Computed values

Sc2MgZr4 [Cmmm] was studied in DFT-r2SCAN, where its site-resolved magnetic moment (Sc) equals 0.17 μ_B.
Within DFT-r2SCAN, IrBa₃K₃O₈ [R3̄m, #166] is found to have a site-resolved magnetic moment (Ir) of 0.88 μ_B.
Within DFT-r2SCAN, NiPt [C2/m] is found to have a site-resolved magnetic moment (Ni) of 0.95 μ_B and a site-resolved magnetic moment (Pt) of 0.38 μ_B. Experiment gives Ni0.5Pt0.5 (alloy, Fm-3m) an ordered moment of 0.28 μB (for Ni, magnetic diffuse neutron scattering) and an ordered moment of 0.17 μB (for Pt, magnetic diffuse neutron scattering).
AmFr₃F₈ [I4/mmm, #139] was studied in DFT-r2SCAN, where its site-resolved magnetic moment (Am) equals 3.83 μ_B.
NpPd₂Cs₂S₄ [C2/m, #12] was studied in r2SCAN+rVV10, where its site-resolved magnetic moment (Pd) equals -0.06 μ_B and its site-resolved magnetic moment (Np) equals 3.02 μ_B.
MnTaGe [Pnma, #62] was studied in DFT-r2SCAN, where its site-resolved magnetic moment (Ta) equals -0.22 μ_B, its site-resolved magnetic moment (Mn) equals 2.50 μ_B and its site-resolved magnetic moment (Ge) equals -0.04 μ_B.
CrMnZnS₄ [Imma, #74] was studied in DFT-r2SCAN, where its site-resolved magnetic moment (Mn) equals 3.81 μ_B and its site-resolved magnetic moment (Cr) equals 2.75 μ_B.
Within DFT-r2SCAN, YCoSi2 [P21/m] is found to have a site-resolved magnetic moment (Co) of 0.60 μ_B.
SnZnEu [Pnma, #62] was studied in DFT-r2SCAN, where its site-resolved magnetic moment (Eu) equals 6.86 μ_B and its site-resolved magnetic moment (Sn) equals -0.04 μ_B.
Within DFT-r2SCAN, Co₆NbTa₆ [R3̄m, #166] is found to have a site-resolved magnetic moment (Nb) of -0.03 μ_B.
Within DFT-r2SCAN, Fe₂₁Ta₂B₆ [Fm3̄m, #225] is found to have a site-resolved magnetic moment (Ta) of -0.61 μ_B and a site-resolved magnetic moment (B) of -0.20 μ_B.
NpU₂Rb₃S₆ [C2/m, #12] was studied in r2SCAN+rVV10, where its site-resolved magnetic moment (U) equals 2.56 μ_B and its site-resolved magnetic moment (Np) equals 3.66 μ_B.
Co₂UGe₂ [I4/mmm, #139] was studied in DFT-r2SCAN, where its site-resolved magnetic moment (U) equals 2.30 μ_B and its site-resolved magnetic moment (Co) equals -1.22 μ_B. In experiments on Co2UGe2 (I4/mmm), the ordered moment is 1.5 μB (polycrystal, for U, 13 K, neutron diffraction).
Within DFT-r2SCAN, TaGdSr₂O₆ [C2/m, #12] is found to have a site-resolved magnetic moment (Gd) of 6.84 μ_B.
Np₂CsF₈ [C2/m, #12] was studied in DFT-r2SCAN, where its site-resolved magnetic moment (Np) equals 3.07 μ_B.
U₂PaS₆ [Immm, #71] was studied in DFT-r2SCAN, where its site-resolved magnetic moment (Pa) equals 0.27 μ_B and its site-resolved magnetic moment (U) equals 2.24 μ_B.
Ba8In2Bi [C2/m] was studied in DFT-r2SCAN, where its site-resolved magnetic moment (In) equals -0.09 μ_B and its site-resolved magnetic moment (Bi) equals -0.04 μ_B.
Within DFT-r2SCAN, Mo₂V₆Ta [C2/m, #12] is found to have a site-resolved magnetic moment (Mo) of -0.06 μ_B.
Within DFT-r2SCAN, BaRhF6 [R-3] is found to have a site-resolved magnetic moment (Rh) of 0.58 μ_B.
Within r2SCAN+rVV10, EuO₂H₂I [P2₁/m, #11] is found to have a site-resolved magnetic moment (Eu) of 6.17 μ_B and a site-resolved magnetic moment (I) of -0.05 μ_B.
Within DFT-r2SCAN, Sn₃Pt₁₂Rh [P4/mmm, #123] is found to have a site-resolved magnetic moment (Rh) of 1.35 μ_B.
schreibersite (NiFe₂P) was studied in DFT-r2SCAN, where its site-resolved magnetic moment (P) equals -0.06 μ_B.
Within r2SCAN+rVV10, C26H28CoN4O12 [P-1] is found to have a site-resolved magnetic moment (Co) of 2.59 μ_B.
Within DFT-r2SCAN, WVTi₂ [F4̄3m, #216] is found to have a site-resolved magnetic moment (V) of 1.13 μ_B and a site-resolved magnetic moment (W) of -0.44 μ_B.
Pd₈NiCo₂ [C2/m, #12] was studied in DFT-r2SCAN, where its site-resolved magnetic moment (Co) equals 2.31 μ_B and its site-resolved magnetic moment (Ni) equals 1.16 μ_B.
In₂CeTlI₆ [R3, #146] was studied in r2SCAN+U, where its site-resolved magnetic moment (Ce) equals 1.03 μ_B.
Within DFT-r2SCAN, PdNi₄ [Immm, #71] is found to have a site-resolved magnetic moment (Pd) of 0.27 μ_B.
Pt₄Ni [I4/m, #87] was studied in DFT-r2SCAN, where its site-resolved magnetic moment (Ni) equals 1.05 μ_B and its site-resolved magnetic moment (Pt) equals 0.39 μ_B.
Within r2SCAN+U, Ba2FeUO6 [Fm-3m] is found to have a site-resolved magnetic moment (Fe) of 4.01 μ_B, a site-resolved magnetic moment (U) of 1.00 μ_B and a site-resolved magnetic moment (O) of 0.06 μ_B.
Within DFT-r2SCAN, CoFe₃V₄ [P4/mmm, #123] is found to have a site-resolved magnetic moment (Co) of -1.41 μ_B.
Within r2SCAN+U, PuPbLiCl₆ [P3̄1c, #163] is found to have a site-resolved magnetic moment (Pu) of 4.72 μ_B.
Mn₄ZnCu₃O₁₂ [Im3̄, #204] was studied in r2SCAN+U, where its site-resolved magnetic moment (Cu) equals -0.66 μ_B, its site-resolved magnetic moment (Mn) equals 2.56 μ_B and its site-resolved magnetic moment (O) equals -0.06 μ_B.